Task: estimate the GGA-PBE result for a neutral Ge vacancy (next to 2 Ge and 2 Si) in SiGe (I-4m2) (under -0.8% of biaxial strain in the (001) plane, 30-atom cell).
Answer: calculated gap between filled and empty levels 0.000 eV

Q: What does GGA-PBE give for GeSc2TeS3 (Imm2, orthorhombic) (remark: doubtful: it includes the strain energy of another functional's geometry)?
A: The energy of mixing from GeSc2Te4 and GeSc2S4 in the I-4m2 structure is 94.44 meV/atom.

Task: estimate the optB88-vdW result for HfSTe (P3m1, trigonal).
Answer: calculated band gap 0.00 eV

Q: What does GGA-PBE give for brookite titania (remark: doubtful: it includes the strain energy of another functional's geometry)?
A: The formation energy is -3.02 eV per atom.
Experimentally, it has a formation enthalpy of -941.8 kJ/mol, or -3.254 eV/atom (brookite, 298 K).

Q: What does GGA-PBEsol give for a (0001)-cut slab of elemental iron (ca. 10 Å thick) (remark: doubtful)?
A: The density of states within about 0.2 eV of the Fermi level is 1.664 states/eV per atom.

Task: estimate the PW91 result for a neutral Sb vacancy in Li2TaSbO6 (R3) (40-atom cell, from the pure elements) (remark: doubtful: it includes the strain energy of another functional's geometry).
Answer: formation energy 11.18 eV

Task: estimate the GGA-PBE result for the (110) surface of WMoSi4 (Cmme, orthorhombic) (t_film = 3.9 Å).
Answer: density of states within about 0.2 eV of the Fermi level 0.640 states/eV per atom

Task: estimate the GGA-PBEsol result for the (101) surface of KFe2As2 (I4/mmm, tetragonal) (t_film = 7.2 Å).
Answer: magnetic moment 0.68 μB per atom

Q: What does PBE+D3(BJ) give for HfPtSe3Te (Pm, monoclinic)?
A: The lattice constant a is 6.076 Å, the lattice constant b is 3.770 Å, the lattice constant c is 12.29 Å, the density is 8.709 g/cm³, the mean distance to the nearest neighbour is 2.591 Å and the β of the conventional cell is 90.92 °.

Task: estimate the GGA-PBEsol result for the (010) surface of TiNb2N3 (Cmcm, orthorhombic) (t_film = 22.9 Å).
Answer: work function 3.72 eV

Task: estimate the GGA-PBEsol result for Ga3As2PO12 (C2).
Answer: bulk modulus 35 GPa

Task: estimate the r²SCAN+D3(BJ)-ATM result for a neutral Zn vacancy (4-fold site) in NaScZn4N4 (P2/m) (30-atom cell) (remark: doubtful: the moment doesn't fit the electron count, so bands are partly filled on this k-mesh).
Answer: net spin moment of the cell 0.914 μB and largest spin moment on one atom 0.365 μB

Q: What does GGA-PBE give for the (010) surface of Ta2O5 (Pmmn) (19.7 Å film)?
A: The ionization energy is 5.61 eV.

Q: What does GGA-PBEsol give for indium orthotantalate (Cmc2_1, orthorhombic)?
A: The formation energy is -2.27 eV per atom.

Q: What does DFT-LDA give for In4Ga2AsP5 (Cm, monoclinic)?
A: The formation energy is -0.27 eV per atom.

Q: What does GFN1-xTB (tight binding) give for Sn4Si3Ge (Cm, monoclinic)?
A: The volume is 27.4 Å³ per atom.

Task: estimate the HSE06@PBE result for the (100) surface of Ag2AlGaAs2I2 (C2, monoclinic) (t_film = 12.3 Å).
Answer: calculated band gap 1.60 eV

Q: What does GGA-PBEsol give for the (110) surface of Sc2InGaN4 (P4/mmm, tetragonal) (t_film = 4.5 Å)?
A: The surface energy is 1.01 J/m².

Task: estimate the GGA-PBEsol result for Si3GeCSn (P1, triclinic).
Answer: formation energy 0.22 eV per atom

Q: What does GGA-PBE give for LaAgOS (P4/nmm)?
A: The lattice constant a is 4.090 Å, the lattice constant c is 9.102 Å, the density is 6.432 g/cm³, the mean distance to the nearest neighbour is 2.539 Å and the shortest distance between two atoms is 2.386 Å.
Measurements on it find a = 4.067, c = 9.063 Å (diffraction) and a density of 6.3 g/cm³ (directly measured, not from X-ray cell, measured density).

Q: What does AM05 give for the (0001) surface of hcp Al (P63/mmc) (11.7 Å film) (remark: doubtful: it includes the strain energy of another functional's geometry)?
A: The surface energy is 0.94 J/m².
Measurements on Al (Fm-3m) find a mean surface energy of 1.14 J/m² (at 23-32% of melting temperature, possibly oxidized surface, void annealing).

Task: estimate the r²SCAN result for InAlAsSb (Pm, monoclinic).
Answer: volume 28.8 Å³ per atom

Task: estimate the DFT-LDA result for the (110) surface of zinc-blende NbN (F-43m) (6.7 Å film) (remark: doubtful: it includes the strain energy of another functional's geometry).
Answer: surface energy 1.22 J/m²

Q: What does HSE06@PBE give for an isolated sheet of BiSbSeTe2 (remark: doubtful)?
A: The electron affinity is 4.65 eV.

Task: estimate the PBE+D3(BJ) result for Sb replacing S (next to 3 Ga) in InGaS2 (R3m, rhombohedral) (7.14% Sb doping).
Answer: calculated widest gap near the Fermi level 0.385 eV and calculated gap between filled and empty levels 0.000 eV

Q: What does r²SCAN give for the (100) surface of Ni2InBi (Pmn21) (6.1 Å film)?
A: The density of states within about 0.2 eV of the Fermi level is 0.726 states/eV per atom.

Task: estimate the GGA-PBE result for Bi replacing Te in HgZnTe2 (P-4m2, tetragonal) (5% Bi doping).
Answer: lattice constant a 4.515 Å, lattice constant c 6.484 Å, mean distance from the doped site to its 4 nearest neighbours 2.783 Å and change in volume per atom 0.165 %

Q: What does GGA-PBE give for the (001) surface of IrPd2NiGe2 (P-4m2, tetragonal) (t_film = 12.9 Å)?
A: The surface energy is 1.16 J/m².

Task: estimate the PW91 result for the (100) surface of HfTiSi2 (Pmn2_1, orthorhombic) (t_film = 9.2 Å) (remark: doubtful: it includes the strain energy of another functional's geometry).
Answer: surface energy 1.84 J/m²

Q: What does GGA-PBE give for neutral O in an interstitial position in caesium calcium hydride (R-3m, rhombohedral) (-1% biaxial strain in the (111) plane of the ordered structure, 45-atom supercell)?
A: The calculated widest gap near the Fermi level is 2.941 eV and the calculated gap between filled and empty levels is 2.941 eV.

Task: estimate the GGA-PBEsol result for the (11-20) surface of delafossite PdCoO2 (R-3m, rhombohedral) (t_film = 8.4 Å).
Answer: surface energy 1.77 J/m²

Q: What does PBE+D3(BJ) give for an isolated sheet of 2H-tantalum(IV) sulfide (number of layers: 1)?
A: The cleavage energy is 0.56 J/m².